Computed values

When CsSrInBr6 [P312] (on the lattice of CsSrInCl6) is calculated with PBEsol, the lowest optical-branch frequency at the BZ center (negative for an imaginary mode) is -32.75 1/cm, the relative permittivity εr (electronic contribution, averaged over directions) is 3.225, the zero-frequency electronic refractive index (directional average) is 1.796 and the refractive index difference ne − no is -0.057.

We ran PBEsol on Ca2AgY [No. 99] and found that its average volume per atom is 30.8 Å³ per atom.

In the lab, unstrained VSi2 (C40, P6222) shows a = 4.572, c = 6.373 Å. In the lab, unstrained VSi2 (hexagonal, P6222) shows a density of 4.7 g/cm³. We ran r2SCAN on hexagonal vanadium disilicide (+1.2% strain applied along the [11-20] axis) and found that its c is 6.311 Å, its density is 4.704 g/cm³, its average nearest-neighbor distance ⟨dNN⟩ is 2.471 Å, its d_min(Si–first shell) is 2.461 Å, its longest center-to-vertex distance in the Si coordination polyhedron is 2.675 Å and its average strain perpendicular to the loading direction is -0.147 %.

We ran r2SCAN on IrAuIn2 [Fm-3m] and found that its average volume per atom is 18.1 Å³ per atom.

When CaSb2ZrO6 [No. 146] is calculated with PBEsol (remark: without LO-TO splitting), the top zone-centre optical mode is 687 1/cm.

Measurements on CaI2 (P-3m1) find a refractive index of 1.8 (at 410 nm). When calcium iodide [No. 189] is calculated with r2SCAN, the lowest optical-branch frequency at the BZ center (negative for an imaginary mode) is -57.24 1/cm, the relative permittivity εr (electronic contribution, averaged over directions) is 4.620, the zero-frequency electronic refractive index (directional average) is 2.150 and the refractive index difference ne − no is -0.014.

We ran optB86b-vdW on fcc platinum ((111) in-plane biaxial strain of +2.25%, no out-of-plane cell relaxation) and found that its bulk resistivity × MFP, basal plane is 3.897 10⁻¹⁶ Ω m², its ρ0 × λ (∥ c) is 3.393 10⁻¹⁶ Ω m², its strain energy per atom is 25.70 meV per atom and its mean in-plane stress σ∥ (positive = tensile) is 11.19 GPa.

When B2NP [No. 31] is calculated with r2SCAN+D4, the enthalpy of formation is -0.39 eV atom⁻¹.

We ran TM on PdIn2 [No. 225] and found that its density of states within about 0.2 eV of the Fermi energy is 0.372 states/eV per atom and its mean Fermi velocity ⟨vF⟩ is 11.88 10⁵ m/s.

We ran r2SCAN+D3(BJ)-ATM on AgPN2 [No. 122] and found that its relative permittivity εr (electronic contribution, averaged over directions) is 5.513, its zero-frequency electronic refractive index (directional average) is 2.348 and its refractive index difference ne − no is -0.057.

We ran PBEsol on Mg4TeS3 [P-43m] and found that its enthalpy of formation is -1.22 eV atom⁻¹.

When FeCo2Pb [No. 225] is calculated with PBEsol+SOC, the density of states within about 0.2 eV of the Fermi energy is 1.175 states/eV per atom, the max. atomic spin moment ms is 2.949 μB and the largest single-atom μ_orb (magnitude) is 0.084 μB.

When AgSc2Au [Fm-3m] is calculated with r2SCAN, the enthalpy of formation is -0.60 eV atom⁻¹.

When TaSn3S4Se4 [No. 156] is calculated with r2SCAN+D3(BJ), the density is 5.530 g/cm³, the average nearest-neighbor distance ⟨dNN⟩ is 2.548 Å, the a is 7.497 Å, the c is 6.054 Å and the average distance from the Ta site to its 6 nearest neighbors is 2.547 Å.

We ran HISS on Co3Si [No. 194] (+2.4% strain applied along the [0001] axis) and found that its average volume per atom is 9.9 Å³ per atom.

We ran PET-OMAD-S (machine-learned potential) on V10InGa [C2/m] (-2% biaxial strain in the (100) plane) and found that its strain energy per atom is 9.092 meV per atom and its mean in-plane stress σ∥ (positive = tensile) is -5.343 GPa.

When Mg2PbSiBi4 [No. 82] is calculated with r2SCAN, the density is 6.429 g/cm³, the average nearest-neighbor distance ⟨dNN⟩ is 2.776 Å, the a is 6.661 Å, the c is 13.04 Å and the average distance from the Bi site to its 4 nearest neighbors is 2.869 Å.

In experiments on ScVO4 (I41/amd), the volume is 11.72 Å³/atom (diffraction). When scheelite-type scandium vanadate [No. 88] is calculated with r2SCAN+D3(BJ)-ATM, the average volume per atom is 10.3 Å³ per atom.

We ran HSE06 on 211 MAX phase Ta2AlC and found that its density of states within about 0.2 eV of the Fermi energy is 0.288 states/eV per atom.

We ran PBEsol on Sr4AsSbBr2 [No. 10] and found that its average volume per atom is 33.7 Å³ per atom.

We ran r2SCAN on BAl3Sb4 [No. 160] (pressure: 0.5 GPa) and found that its average volume per atom is 26.5 Å³ per atom.

We ran HSE06 on cesium hexabromotungstate(V) [No. 166] (biaxially strained by +4.5% in the (0001) plane) and found that its average volume per atom is 40.4 Å³ per atom.

We ran r2SCAN on Ba2Hf3S8 [No. 12] and found that its average volume per atom is 27.3 Å³ per atom.

We ran vdW-DF3-opt1 on Y2ZnAl [No. 225] and found that its average volume per atom is 22.4 Å³ per atom.

We ran PET-OMat-S (machine-learned potential) on LaInAl [No. 194] and found that its VRH shear modulus G is 36.61 GPa, its modulus of elasticity (Hill average) is 89.26 GPa, its elastic modulus C11 is 121.4 GPa, its elastic modulus C12 is 31.37 GPa, its elastic modulus C13 is 40.16 GPa and its elastic modulus C33 is 50.88 GPa.

We ran PBEsol on TiCuZnIn [No. 216] and found that its compression modulus is 118 GPa.

When MoPt2-type VPt2 (biaxially strained by -2.25% in the (010) plane) is calculated with MEAM (force field), the strain energy per atom is 17.41 meV per atom and the mean in-plane stress σ∥ (positive = tensile) is -8.491 GPa.

In the lab, NbIr3 (L12, Pm-3m) shows a density of 18.8 g/cm³. We ran r2SCAN on NbIr3 [P63/mmc] and found that its a is 5.544 Å, its c is 4.455 Å, its density is 18.75 g/cm³, its average nearest-neighbor distance ⟨dNN⟩ is 2.735 Å and its average distance between Nb and its 12 nearest neighbours is 2.765 Å.

When TiTa5C3 [No. 146] is calculated with r2SCAN, the density of states within about 0.2 eV of the Fermi energy is 0.404 states/eV per atom.

When SrRu2SiP [No. 107] is calculated with r2SCAN, the basal-plane ρe-ph at 300 K is 22.88 μΩ-cm, the ρph(300 K) along c is 19.38 μΩ-cm, the λe-ph is 0.321 and the mean free path le of conduction electrons at 300 K is 7.909 nm.

In the lab, BaSiF6 (R-3m) shows a formation enthalpy of -2894 kJ/mol (298 K). When barium hexafluorosilicate [No. 225] is calculated with N12, the enthalpy of formation is -3.63 eV atom⁻¹.

We ran HSE06 on LaTaN2Se [P4mm] and found that its computed smallest direct gap is 1.467 eV.